- CrF<sub>3</sub> (R-3c): revTPSS (remark: in its own antiferromagnetic order) magnetic moment per atom 0.00 μB/atom
- CuAl<sub>2</sub>O<sub>4</sub> spinel: optB88-vdW calculated energy band gap 0.00 eV
- CuF (F-43m): PET-OMATPES (a learned potential that was trained on r²SCAN), at its own relaxed structure and not DFT's V/N 13.6 Å3/atom
- trirutile MgTa<sub>2</sub>O<sub>6</sub>: HSE06 (remark: of the electrons alone, at long wavelengths) refractive index n 2.09, birefringence δ 0.0903 [expt.: refractive index = 2.07 (in the basal plane, direct focusing in a polarizing microscope)]
- chalcopyrite CuFeS<sub>2</sub>: AM05 (remark: without LO-TO splitting) top zone-centre optical mode 384 1/cm
- triclinic ZnMoO<sub>4</sub>: PBE+U (remark: of the electrons alone, at long wavelengths) refractive index n 1.90, birefringence δ 0.0849
- Cs<sub>2</sub>W<sub>3</sub>O<sub>9</sub>(TeO<sub>3</sub>) (P6<sub>3</sub>): r²SCAN+rVV10, corrected for spin-orbit coupling enthalpy of formation -2.22 eV per atom
- CaPtO3 (Cmcm): HSE06 calculated minimum direct band gap 3.27 eV
- L12 FePt<sub>3</sub>: PBEsol a-axis lattice constant 3.852 angstrom [expt.: a = 3.864 Å (diffraction)]
- B2 TiNi (Pm-3m): LAK (remark: in its own antiferromagnetic order) magnetic moment per atom 0.00 μB/atom
- orthorhombic perovskite SmScO<sub>3</sub>: optB88-vdW enthalpy of formation -3.82 eV per atom
- α-As<sub>2</sub>Te<sub>3</sub> (C2/m): r²SCANh V/N 30.9 Å3/atom [expt.: volume = 28.47 Å³/atom (diffraction)]